Mg4MnO5 in I4/mmm, (001) biaxial strain, ε = +2%
functional: GGA-PBEsol
atomic volume: 9.8 A^3/atom

wurtzite GaN
functional: r²SCAN
remark: without LO-TO splitting
ω_max(Γ): 697 cm⁻¹
experiment: highest zone-centre phonon 692 cm⁻¹ (300 K, inelastic x-ray scattering)